DFT results

* Ag₃In₂P₃O₁₂ (space group C2/c): HSE calculated band gap 3.12 eV
* sodium bismuth tantalum oxide (NaBi₅Ta₄O₁₈) (space group Cm): r2SCAN+rVV10 calculated band gap 3.36 eV
* Cd₂Si₂AsP₃ (space group C2): DD-r2SCANH with spin-orbit coupling calculated band gap 1.95 eV
* barium silver sulfide (Ba₃Ag₂S₄) (space group C2/m): DD-r2SCANH with spin-orbit coupling calculated band gap 3.16 eV
* RbTl3(IO3)6 (space group P-1): HSE calculated band gap 3.19 eV
* PtCuAsS₂ (space group Cmc2₁): r2SCANh calculated band gap 0.38 eV
* strontium nickel copper phosphide (Sr₃Ni₄Cu₂P₆) (space group Immm): r²SCAN calculated band gap 0.00 eV
* strontium titanium oxide (SrTiO₃) (space group P6₃/mmc): HSE calculated band gap 3.34 eV; vs measured: SrTiO3 (perovskite): band gap = 3.2 eV (n-type anode, band-gap light photon energy)
* perite (BiPbO₂Cl): r²SCAN calculated band gap 2.56 eV; vs measured: optical gap = 2.45 eV (at an unstated temperature, by diffuse reflectance, on a powder)
* strontium magnesium palladium oxide (Sr₇Mg₁₆PdO₂₄) (space group Fmm2): PBE0 calculated band gap 4.52 eV
* thallium samarium tungsten oxide (TlSmW₂O₈) (space group C2/m): DD-r2SCANH (remark: 4f levels left out) calculated band gap 4.42 eV
* beta-MoSi2 (space group P6222): r²SCAN calculated band gap 0.16 eV